Experiment gives unstrained Bi2Se3 (R-3m) a volume of 28.38 Å³/atom (diffraction). Calculations on rhombohedral Bi2Se3 (uniaxially strained by +1.2% along [11-20]) with HSE06+D3(BJ) yield a volume of 27.4 Å³ per atom.